{"formula": "PdPtCuZn", "sg": "F4̄3m", "xc": "DFT-r2SCAN", "average volume per atom [Å³ per atom]": 13.6}
{"formula": "BaFeGaO₄", "sg": "C2", "xc": "r²SCAN+rVV10", "largest local moment [μB]": 3.51, "magnetization [T]": 0.00, "energy advantage of parallel spin alignment over the best alternative arrangement [meV per magnetic atom]": -322}
{"formula": "Pb₂MnTe₂I₂", "sg": "R3̄m", "xc": "r²SCAN+rVV10", "magnetic moment per atom [μB per atom]": 0.00}
{"formula": "CoCu₂Be₂", "sg": "P4/mmm", "xc": "DFT-r2SCAN", "density [g/cm³]": 7.14, "energy relative to the most stable decomposition products [meV atom⁻¹]": 11, "crystal binding energy relative to isolated atoms [eV per atom]": 4.18, "D(EF) [per eV per atom]": 0.25}
{"formula": "Ba4MnO5", "sg": "Pmmn", "xc": "r²SCAN+U", "average volume per atom [Å³ per atom]": 19.3}
{"formula": "SrAl2Si2", "sg": "P-3m1", "xc": "DFT-r2SCAN", "magnetic moment per atom [μB per atom]": 0.00}
{"formula": "LuNi₄C", "sg": "P6/mmm", "xc": "DFT-r2SCAN", "remark": "the magnetic order is undecided", "magnetic moment per atom [μB per atom]": 0.05}
{"formula": "MnCO3", "sg": "P2/c", "xc": "r²SCAN+U", "magnetic moment per atom [μB per atom]": 0.00}
{"formula": "Cr₂OF₃", "sg": "C2/c", "xc": "r²SCAN+U", "density [g/cm³]": 4.22, "energy relative to the most stable decomposition products [meV atom⁻¹]": 105}
{"formula": "LuThCo₈B₂", "sg": "Cmmm", "xc": "DFT-r2SCAN", "heat of formation [eV per atom]": -0.23}
{"formula": "TiMn2", "sg": "Fd-3m", "xc": "DFT-PBE", "heat of formation [eV per atom]": -0.24, "lab value": "TiMn2 (P63/mmc): formation enthalpy = -86.75 kJ/mol (298 K, drop calorimetry)"}
{"formula": "Li₁₀Ag₂O₇", "sg": "I4̄m2", "xc": "DFT-r2SCAN", "density [g/cm³]": 3.71}